{"compound": "AgGaS2", "space_group": "Pmn21", "system": "(010) surface, 15.8 Å film", "expt.": "bulk AgGaS2 (chalcopyrite, I-42d): band gap 2.68 eV", "method": "HSE06", "calculated lowest direct band-gap energy E_dir [eV]": 0.983}
{"compound": "thallium cadmium bromide (TlCdBr₃)", "space_group": "Pnma", "method": "HSE06", "calculated lowest direct band-gap energy E_dir [eV]": 3.650}
{"compound": "copper indium sulfide(110) surface", "space_group": "Pnma", "system": "thickness t = 9.2 Å", "expt.": "bulk CuInS2 (I-42d): band gap 1.5 eV (optical absorption and thermoreflectance)", "method": "BLYP", "calculated lowest direct band-gap energy E_dir [eV]": 0.943}
{"compound": "Y₂SSeH₂(11-20) surface", "space_group": "P-3m1", "system": "thickness t = 3.8 Å", "method": "HSE06", "calculated lowest direct band-gap energy E_dir [eV]": 2.383}
{"compound": "rubidium silver mercury selenide (RbAgHgSe₂)", "space_group": "C2/m", "system": "(010)-oriented surface, thickness t = 4.4 Å", "method": "HSE06", "calculated lowest direct band-gap energy E_dir [eV]": 2.904}
{"compound": "InSbSe₃", "space_group": "P3m1", "expt.": "InSbSe3 (Pnma): band gap 0.92 eV (optical measurement)", "method": "rVV10", "calculated lowest direct band-gap energy E_dir [eV]": 0.544}
{"compound": "Ca₂Cu₂AsSb(11-20) surface", "space_group": "P-6m2", "system": "thickness t = 4.3 Å", "method": "HSE06", "calculated lowest direct band-gap energy E_dir [eV]": 1.593}
{"compound": "scandium(III) telluride", "space_group": "C2/m", "method": "HSEsol", "calculated lowest direct band-gap energy E_dir [eV]": 1.529}
{"compound": "In₄P₃As(11-20) surface", "space_group": "R3m", "system": "thickness t = 8.4 Å", "method": "HSE06", "calculated lowest direct band-gap energy E_dir [eV]": 1.824}
{"compound": "cadmium zinc tungsten oxide (Cd₂ZnWO₆)", "space_group": "P2₁/c", "method": "r²SCAN", "calculated lowest direct band-gap energy E_dir [eV]": 2.849}
{"compound": "Ba-Cu-Bi compound BaCuBi", "space_group": "I4₁md", "system": "(110)-oriented surface, thickness t = 10.0 Å", "method": "HSE06", "calculated lowest direct band-gap energy E_dir [eV]": 0.786}
{"compound": "strontium yttrium fluoride (SrY₂F₈)", "space_group": "C2", "method": "HSE06", "calculated lowest direct band-gap energy E_dir [eV]": 8.892}
{"compound": "Sb6STe8", "space_group": "Cm", "method": "r2SCAN+rVV10", "calculated lowest direct band-gap energy E_dir [eV]": 0.460}
{"compound": "zircon-type lutetium orthovanadate(100) surface", "space_group": "I4₁/amd", "system": "thickness t = 7.0 Å", "expt.": "bulk LuVO4 (I41/amd): band gap 3.76 eV (optical absorption)", "method": "HISS+SOC", "calculated lowest direct band-gap energy E_dir [eV]": 5.679}
{"compound": "BeTl₂SiTe₄", "system": "(100)-oriented film, thickness t ≈ 8 Å (ordered-cell indices), Se substitution at the outermost Te sites", "method": "HISS", "calculated lowest direct band-gap energy E_dir [eV]": 1.423}
{"compound": "lithium oxide(001) surface", "space_group": "P4₂/mnm", "system": "thickness t = 13.8 Å", "method": "rev-vdW-DF2", "calculated lowest direct band-gap energy E_dir [eV]": 3.143}
{"compound": "La2PbI2", "space_group": "P-3m1", "system": "sheet, 2 layers", "method": "HSE06+D3(BJ)", "calculated lowest direct band-gap energy E_dir [eV]": 0.763, "orientationally averaged effective hole mass (harmonic average) [mₑ]": 0.442}
{"compound": "Si₂GeSn(100) surface", "space_group": "Ama2", "system": "10.0 Å film with H-terminated surfaces", "method": "sX-LDA", "calculated lowest direct band-gap energy E_dir [eV]": 1.033}
{"compound": "In4PAsSb2", "space_group": "P3m1", "method": "HISS+SOC", "calculated lowest direct band-gap energy E_dir [eV]": 0.163}
{"compound": "BaHfS3", "space_group": "R-3c", "method": "HSE06", "calculated lowest direct band-gap energy E_dir [eV]": 1.995}
{"compound": "NaGeP(11-20) surface", "space_group": "P6₃mc", "system": "thickness t = 3.6 Å", "method": "HSE06", "calculated lowest direct band-gap energy E_dir [eV]": 1.605}
{"compound": "AgBS₂", "system": "(001)-oriented film, thickness t ≈ 9 Å (ordered-cell indices), Te substitution at the outermost S sites", "method": "HSE06", "calculated lowest direct band-gap energy E_dir [eV]": 2.372}
{"compound": "Ga2Al3As4Sb", "space_group": "Imm2", "system": "(010) surface, 4.1 Å film", "method": "HISS", "calculated lowest direct band-gap energy E_dir [eV]": 2.138}
{"compound": "calcium nitride(11-20) surface", "space_group": "P-3m1", "system": "thickness t = 9.6 Å", "expt.": "bulk Ca3N2 (α, anti-bixbyite, Ia-3): band gap 1.55 eV", "method": "HSE06", "calculated lowest direct band-gap energy E_dir [eV]": 1.308}
{"compound": "lithium barium strontium antimonide (Li₂BaSrSb₂)", "space_group": "P-3m1", "system": "(11-20)-oriented surface, thickness t = 7.2 Å", "method": "r²SCAN", "calculated lowest direct band-gap energy E_dir [eV]": 1.093}
{"compound": "beryllium zinc telluride (BeZnTe₂)", "space_group": "Pmc2₁", "method": "HSE03", "calculated lowest direct band-gap energy E_dir [eV]": 2.520}
{"compound": "In2Ga2AlAs5", "space_group": "I-4m2", "system": "(100) surface, 4.1 Å film", "method": "HSE06", "calculated lowest direct band-gap energy E_dir [eV]": 2.032}
{"compound": "yttrium copper phosphide (YCuP)", "space_group": "I4₁md", "system": "(110)-oriented surface, thickness t = 5.5 Å", "method": "r²SCAN", "calculated lowest direct band-gap energy E_dir [eV]": 0.349}
{"compound": "Al₅P₄Sb(100) surface", "space_group": "I-4", "system": "thickness t = 4.4 Å", "method": "SCAN+rVV10", "calculated lowest direct band-gap energy E_dir [eV]": 0.458}
{"compound": "In₄NP₂As(010) surface", "space_group": "Cm", "system": "thickness t = 4.0 Å", "method": "PBEsol", "calculated lowest direct band-gap energy E_dir [eV]": 1.784}
{"compound": "Sb2S2Te", "space_group": "R3m", "system": "sheet, 1 layer", "method": "r²SCAN", "calculated lowest direct band-gap energy E_dir [eV]": 1.247}
{"compound": "Mg2CdS2Se", "space_group": "Cmc21", "system": "(010) surface, 7.1 Å film", "method": "HISS", "calculated lowest direct band-gap energy E_dir [eV]": 3.943}